Simulation summary

rock-salt SrO (Fm-3m) / PBE+D3(BJ) (remark: without LO-TO splitting) / maximum zone-center phonon frequency (no LO-TO splitting) 210 1/cm; vs measured: highest zone-centre phonon 224.2 cm⁻¹ (TO mode)
t-zirconium(IV) oxide, +2% uniaxial strain along [001], other dimensions held / DFT-PBEsol (remark: without LO-TO splitting) / maximum zone-center phonon frequency (no LO-TO splitting) 634 1/cm; vs measured: unstrained ZrO2 (tetragonal, P42/nmc): highest zone-centre phonon 648 cm⁻¹ (powder, Raman spectroscopy)
Sc2BN3 (P3m1) / PET-OMat-S (machine-learned potential) (remark: without LO-TO splitting) / maximum zone-center phonon frequency (no LO-TO splitting) 1203 1/cm
InBAsSb (R3m) / PBE+D3(BJ) (remark: without LO-TO splitting) / maximum zone-center phonon frequency (no LO-TO splitting) 599 1/cm
HfZrTi2O8 (Pmm2), +3.6% uniaxial strain along [001], other dimensions held / DFT-PBEsol (remark: without LO-TO splitting) / maximum zone-center phonon frequency (no LO-TO splitting) 660 1/cm
TlPbI2Br (P21/m) / MACE-MPA-0 (machine-learned potential) (remark: without LO-TO splitting) / maximum zone-center phonon frequency (no LO-TO splitting) 112 1/cm
ZnSnO2 (P4mm) / rVV10 (remark: without LO-TO splitting) / maximum zone-center phonon frequency (no LO-TO splitting) 500 1/cm
Al6P5As (P3m1) / PET-OMat-S (machine-learned potential) (remark: without LO-TO splitting) / maximum zone-center phonon frequency (no LO-TO splitting) 464 1/cm
Al4PAs2Sb (Pm), -0.75% biaxial strain in the (010) plane / PET-OMAD-S (machine-learned potential) (remark: without LO-TO splitting) / maximum zone-center phonon frequency (no LO-TO splitting) 418 1/cm
Sr2AlNbO6 (P4/mmm) / DFT-PBEsol (remark: without LO-TO splitting) / maximum zone-center phonon frequency (no LO-TO splitting) 757 1/cm
ordered Si0.5Ge0.5 (P3m1), -1.5% uniaxial strain along [1-100] / Tersoff (force field) (remark: without LO-TO splitting) / maximum zone-center phonon frequency (no LO-TO splitting) 505 1/cm; vs measured: Si0.5Ge0.5 (diamond-type random alloy, Fd-3m): highest zone-centre phonon 490 cm⁻¹ (film, 300 K, Raman scattering)
Pt3NiSi4 (Pm) / PET-OMat-S (machine-learned potential) (remark: without LO-TO splitting) / maximum zone-center phonon frequency (no LO-TO splitting) 426 1/cm
Cd2MnZnTe4 (Cm) / DFT-PBEsol (remark: without LO-TO splitting) / maximum zone-center phonon frequency (no LO-TO splitting) 197 1/cm
zinc-blende GaAs (F-43m), -3% uniaxial strain along [001], other dimensions held / WC (remark: without LO-TO splitting) / maximum zone-center phonon frequency (no LO-TO splitting) 274 1/cm; vs measured: unstrained GaAs (F-43m): highest zone-centre phonon 268.2 cm⁻¹ (far-infrared ellipsometry)
SnSeTe, sheet / MACE-MPA-0 (machine-learned potential) (remark: without LO-TO splitting) / maximum zone-center phonon frequency (no LO-TO splitting) 193 1/cm
gallium mononitride, +1.5% biaxial strain in the (0001) plane / DFT-PBE (remark: without LO-TO splitting) / maximum zone-center phonon frequency (no LO-TO splitting) 642 1/cm; vs measured: unstrained GaN (P63mc): highest zone-centre phonon 692 cm⁻¹ (300 K, inelastic x-ray scattering)
SnS (P63mc), on the lattice of PbS / rev-vdW-DF2 (remark: without LO-TO splitting) / maximum zone-center phonon frequency (no LO-TO splitting) 235 1/cm
Ti2NbVSi4 (Pmm2) / PET-OMat-S (machine-learned potential) (remark: without LO-TO splitting) / maximum zone-center phonon frequency (no LO-TO splitting) 397 1/cm
ordered W0.5Mo0.5S2 (Pm), +1% biaxial strain in the (001) plane / PBE+D3(BJ) (remark: without LO-TO splitting) / maximum zone-center phonon frequency (no LO-TO splitting) 447 1/cm
Cs4BiNbCl12 (R-3m) / DFT-PBE (remark: without LO-TO splitting) / maximum zone-center phonon frequency (no LO-TO splitting) 345 1/cm
HfSiC2 (P3m1) / PET-MAD-S 1.6 (machine-learned potential) (remark: without LO-TO splitting) / maximum zone-center phonon frequency (no LO-TO splitting) 926 1/cm
ordered Ca0.25Ba0.75O2 (R-3) / SevenNet-l3i5 (machine-learned potential) (remark: without LO-TO splitting) / maximum zone-center phonon frequency (no LO-TO splitting) 875 1/cm
CdZnSeTe (R3m), -1.2% biaxial strain in the (10-10) plane / DFT-PBE (remark: without LO-TO splitting) / maximum zone-center phonon frequency (no LO-TO splitting) 202 1/cm
Au2PbSb2 (Cmcm) / PET-MAD-S 1.6 (machine-learned potential) (remark: without LO-TO splitting) / maximum zone-center phonon frequency (no LO-TO splitting) 217 1/cm